{"formula": "triclinic C₁₈H₁₀S₄", "sg": "P1̄", "case": "P = 8 GPa", "xc": "r2SCAN+rVV10", "computed smallest direct gap [eV]": 0.674}
{"formula": "orthorhombic tin(II) bromide", "sg": "Pnma", "case": "under uniaxial strain of +1.5% in the [001] direction", "xc": "GW (G₀W₀@r2SCAN)", "computed smallest direct gap [eV]": 3.580, "lab value": "unstrained SnBr2 (Pnma): band gap 3.4 eV (powder, 300 K, diffuse reflectance)"}
{"formula": "rhombohedral MgPb₄S₅", "sg": "R3̄m", "case": "under uniaxial strain of -1.5% in the [112̄0] direction", "xc": "HSE06", "computed smallest direct gap [eV]": 1.071, "energy relative to the unstrained cell [meV/atom]": 1.175, "uniaxial stress, positive in tension [GPa]": -0.984}
{"formula": "monoclinic HfZrTi₂O₈", "sg": "Cm", "xc": "PBEsol", "computed smallest direct gap [eV]": 2.971}
{"formula": "rhombohedral ZnIn₄P₄Se", "sg": "R3m", "case": "constrained to the ZnIn₄P₄S lattice", "xc": "PBEsol", "computed smallest direct gap [eV]": 0.617}
{"formula": "monoclinic LuGaCl₆", "sg": "C2", "case": "constrained to the InGaCl₆ lattice", "xc": "DD-r2SCANH", "computed smallest direct gap [eV]": 6.728, "median energy of the optical transitions [eV]": 12.23}
{"formula": "rhombohedral Sr₂PtNiO₆", "sg": "R3̄", "xc": "HSE06", "computed smallest direct gap [eV]": 0.836}
{"formula": "tetragonal Sr₂HFBr₂", "sg": "P4̄m2", "xc": "r2SCAN", "computed smallest direct gap [eV]": 4.688}
{"formula": "monoclinic C₇H₈S", "sg": "P2₁", "case": "biaxially strained by +3.6% in the (010) plane, cell otherwise fixed", "xc": "M08-HX", "computed smallest direct gap [eV]": 6.805}
{"formula": "tetragonal CsNa₂SbSe₄", "sg": "I4̄2m", "xc": "vdW-DF-cx", "computed smallest direct gap [eV]": 1.375}
{"formula": "Sn2Pb2SSeTe2", "sg": "R3m", "xc": "HSE06", "computed smallest direct gap [eV]": 0.338}
{"formula": "orthorhombic ordered Ga₀.₅In₀.₅As", "sg": "Pmc2₁", "xc": "evGW0@r2SCAN", "computed smallest direct gap [eV]": 0.760, "lab value": "Ga0.5In0.5As (alloy, F-43m): band gap 0.75 eV"}
{"formula": "rhombohedral ordered ZnS₀.₂₅Te₀.₇₅", "sg": "R3m", "xc": "B3LYP", "computed smallest direct gap [eV]": 1.725}
{"formula": "orthorhombic V₂MoO₈", "sg": "Cmm2", "case": "+1.5% strain along [100], no Poisson relaxation", "xc": "DD-r2SCANH", "computed smallest direct gap [eV]": 2.722}
{"formula": "CCl3F3Ge", "sg": "C2/m", "xc": "r2SCAN+D3(BJ)", "computed smallest direct gap [eV]": 5.246}
{"formula": "monoclinic C₄H₄I₂HgN₂", "sg": "C2/c", "xc": "LDA", "computed smallest direct gap [eV]": 1.466}
{"formula": "CSe2", "sg": "Pbcn", "xc": "r2SCAN+rVV10", "computed smallest direct gap [eV]": 2.313}
{"formula": "C4HN5", "sg": "P21/c", "xc": "HSE06+D3(BJ)", "computed smallest direct gap [eV]": 5.161, "hole mass (harmonic mean over directions) [m_e]": 4.729}
{"formula": "FeC4O4", "sg": "Ibam", "case": "+2% uniaxial strain along [100]", "xc": "r2SCAN0", "computed smallest direct gap [eV]": 4.252}
{"formula": "tetragonal K₂MgGeS₄", "sg": "I4̄2m", "xc": "B1WC", "computed smallest direct gap [eV]": 4.144}
{"formula": "La4Al3InO12", "sg": "P-1", "xc": "mBEEF", "computed smallest direct gap [eV]": 4.781}
{"formula": "triclinic C₁₀H₁₀Cl₂HgN₆O₂", "sg": "P1̄", "xc": "HSE06+D3(BJ)", "computed smallest direct gap [eV]": 3.875}
{"formula": "rhombohedral LuSiO", "sg": "R3̄m", "xc": "HSE06", "computed smallest direct gap [eV]": 1.656, "hole mass (harmonic mean over directions) [m_e]": 0.620, "median energy of the optical transitions [eV]": 4.654}
{"formula": "Mg2SiO4", "sg": "Fd-3m", "xc": "PBE0", "computed smallest direct gap [eV]": 7.669, "lab value": "Mg2SiO4 (forsterite, Pnma): band gap 8.8 eV (298 K, approximate value)"}